When Mo1 V1 W4 (P-3m1, No. 164) is calculated with DFT (r2SCAN) (remark: metallic, and in good metals electrons carry most of the heat), the Pugh's ductility index (B/G) is 2.13, the longitudinal speed of sound is 5.49 km s⁻¹, the vt is 2.95 km s⁻¹, the Debye sound velocity vD is 3.29 km s⁻¹, the Debye temperature TD is 394 K and the minimum lattice thermal conductivity is 1.0 W/m-K.
When Ti3VIn2 (P-3m1) is calculated with DFT (r2SCAN), the DOS at EF is 0.68 per eV per atom.
We ran DFT (r2SCAN) on Sc2Pd5Au (Pbam) and found that its DOS at EF is 0.22 per eV per atom.
When In2 O6 W1 (Pnnm, No. 58) is calculated with DFT (r2SCAN), the electron effective mass along b is 0.50 m0, the electron m* (∥ c) is 1.2 m0 and the me* along a is 3.8 m0.
We ran r²SCAN+rVV10 shifted to the HSE06 gap on C4H4O4Pb (P21/c) and found that its long-wavelength refractive index is 1.81, its electronic part of the relative permittivity (εel) is 3.26, its n(589 nm) is 1.84, its birefringence in the long-wavelength limit is 0.071, its double refraction for 589 nm light is 0.076 and its Abbe number (νd) is 34.
We ran r²SCAN+U on Cs1 Nb2 O8 U1 (P-3m1, No. 164) and found that its average Bader volume per Cs atom is 37.5 Å³, its average Bader volume per U atom is 15.7 Å³, its average Bader volume per Nb atom is 12.4 Å³ and its average Bader volume per O atom is 20.0 Å³.
When marcasite FeS2 (Pnnm) is calculated with DFT (r2SCAN), the bulk modulus K is 155 GPa. Experimentally, it has a bulk modulus of 146.5 GPa (powder, high-pressure X-ray diffraction).
When Ge3 S1 Sc8 Se4 (R-3m, No. 166) is calculated with DFT (r2SCAN), the 3d orbital population per Sc atom (occupied states) is 1.8, the band center ε_3d − EF of occupied Sc states is -2.93 eV, the 4s orbital population per Ge atom (occupied states) is 1.4, the band center ε_4s − EF of occupied Ge states is -8.72 eV, the 4p orbital population per Ge atom (occupied states) is 3.4 and the band center ε_4p − EF of occupied Ge states is -2.17 eV.